Calculated properties

compound & space group & case & theory & result & experiment \\
\hline
trigonal NaHoF4 & #143 & - & r²SCAN+rVV10 & E_f -4.10 eV/atom & NaHoF4 (alloy, P-6): formation enthalpy = -3.987 eV/atom (298 K, oxide melt solution calorimetry) \\
rhombohedral Ba2PbTeO6 & #148 & - & GGA-PBEsol & crystal density 7.31 g/cm3 & - \\
orthorhombic CsTaS3 & #36 & - & r²SCAN+rVV10 & atomic volume 27.6 Å^3/atom & - \\
cubic MgRh7H2 & #225 & element: H & GGA-PBE & energy above hull after full H removal -13 meV per atom & - \\